First-principles data

At the PBEsol level, a 2D sheet of MgPbO2 (+3% biaxial strain in its plane) (remark: doubtful) shows an E_vac − E_CBM of 2.09 eV.
At the LDA level, InGa3O6 [R3] shows a volume per atom of 10.1 Å³ per atom.
At the PET-OMAD-S (machine-learned potential) level, CaZrGe2Si2 [Imm2] shows a volume per atom of 19.5 Å³ per atom.
At the PBE level, Cs2AgSbI6 [P4/mmm] (remark: doubtful) shows a G_H of 6.38 GPa, a Young's modulus E in the Hill approximation of 16.53 GPa, an elastic tensor component C11 of 33.48 GPa, an elastic tensor component C12 of 12.38 GPa, an elastic tensor component C13 of 7.02 GPa and an elastic tensor component C33 of 14.57 GPa.
At the WC level, antiperovskite Co4N shows a mean density of states in a window of roughly ±0.2 eV centred on E_F of 1.360 states/eV per atom, a near-E_F spin polarization of -81.40 % and a max. atomic spin moment m_s of 1.793 Bohr magnetons. Experiment gives Co4N (Pm-3m) an ordered moment of 1.75 μB (film, for Co, 17 K, polarised neutron reflectivity at 0.5 T).
According to LDA, CeOTe [F-43m] (remark: doubtful) has a conduction-band effective mass of 4.45 m_e.
According to LDA, PbHfH6 [C2/m] has a mean bond length between the Pb site and its 8 nearest neighbours of 2.361 Å.
At the SevenNet-l3i5 (machine-learned potential) level, Sc2ZrAs2S2 [Pmmm] shows a bulk modulus of 88 GPa.
At the PET-OMAD-S (machine-learned potential) level, Zn6AlSb [R-3m] shows a lowest zone-center optical phonon frequency (negative if imaginary) of -31.47 cm^-1.
At the PBEsol level, MgZnPI [P3m1] shows a crystal density of 3.698 g/cm3, an average nearest-neighbor distance of 2.441 Å, a cell parameter a of 4.275 Å, a c of 7.025 Å and a mean bond length between the P site and its 4 nearest neighbours of 2.411 Å.
According to r2SCAN, Sc4AlGaN6 [C2/m] (+2.4% biaxial strain in the (001) plane) has a reciprocal of the direction-averaged inverse hole effective mass of 0.448 m_e, an energy difference ΔE with respect to the unstrained lattice of 18.99 meV/atom and an average in-plane normal stress (+ tensile, − compressive) of 11.48 GPa.
According to TPSS, WC-type MoN [P-6m2] has a volume per atom of 10.2 Å³ per atom. In the lab, MoN (P63mc) shows a volume of 10.01 Å³/atom (diffraction).
At the r2SCAN level, Nb2MoO6 [P42/mnm] (-2.25% uniaxial strain along [001], other dimensions held) shows an average nearest-neighbor distance of 2.003 Å, a shortest Mo–neighbor distance in the first coordination shell of 2.042 Å and a largest Mo–ligand distance in the first coordination shell of 2.082 Å.
According to PBE+D3(BJ), SnReS2Te2 [P-6m2] has a formation enthalpy of -0.09 eV per atom.
At the PBEsol level, Mn2Fe2PdNi11 [Amm2] shows a mean density of states in a window of roughly ±0.4 eV centred on E_F of 0.844 states/eV per atom, a near-E_F spin polarization of -22.02 % and a max. atomic spin moment m_s of 3.286 Bohr magnetons.
According to PBE, ordered Sn0.5Ge0.5 [P63mc] has an energy relative to the P3m1 phase of -29.21 meV/atom.
At the PBE level, SnGeSi2O8 [C2] (-1.2% biaxial strain in the (100) plane) shows a conduction-band effective mass of 0.63 m_e.
At the HSE06 level, Ca2ZrTiO6 [Amm2] shows a theoretical lowest direct band-gap energy E_dir of 4.465 eV.
According to PBE, BiScO3 [R3m] (on the lattice of BiRuO3) has a theoretical lowest direct band-gap energy E_dir of 2.973 eV.
According to LDA, TiSi [Cmmm] (-1% uniaxial strain along [100]) has a lowest zone-center optical phonon frequency (negative if imaginary) of 128.9 cm^-1.
According to r2SCAN, Cu2SSe [P-6m2] has a mean density of states in a window of roughly ±0.2 eV centred on E_F of 0.721 states/eV per atom and an average band velocity magnitude at E_F of 4.351 10⁵ m/s.
At the LDA level, K2Sn2Se5 [C2/c] (at 3 GPa) shows a volume per atom of 25.7 Å³ per atom.
According to PBEsol, CdZn3O4 [P-43m] (remark: without LO-TO splitting) has an ω_max(Γ) of 510 cm^-1.
According to PBEsol, CoPd [Cmmm] has a mean density of states in a window of roughly ±0.2 eV centred on E_F of 0.991 states/eV per atom, a near-E_F spin polarization of -73.27 % and a max. atomic spin moment m_s of 1.886 Bohr magnetons. Measurements on CoPd (phase not stated) find an ordered moment of 2 μB (for Co, neutron diffraction).
At the PBE+U level, AuVF4 [Pmmn] shows a volume per atom of 18.3 Å³ per atom.
According to AM05, Pd3Ru3GeSi2 [P-6] has a net magnetization of 0.00 Bohr magnetons per atom.
According to PET-MAD-S 1.6 (machine-learned potential), VN [P63mc] has a volume per atom of 10.7 Å³ per atom. In experiments on VN (Fm-3m), the volume is 8.82 Å³/atom (293 K, diffraction).
At the r2SCAN level, Zr3N4 [I-43d] shows a conduction-band effective mass of 0.59 m_e.
At the SevenNet-l3i5 (machine-learned potential) level, HfZrMoNb2N5 [Imm2] shows a formation enthalpy of -1.12 eV per atom.
At the revPBE+D3(BJ) level, Ga6P5As [P3m1] shows a theoretical band gap of 1.40 eV.
At the PBEsol level, HfSn3O8 [P2/m] shows a crystal density of 7.479 g/cm3, an average nearest-neighbor distance of 2.070 Å, a cell parameter a of 4.791 Å, a lattice constant b of 3.206 Å, a c of 9.578 Å and a lattice parameter β (conventional cell) of 90.22 degrees.
At the PBEsol level, Sr2SbVO6 [P4/mmm] shows a formation enthalpy of -2.45 eV per atom.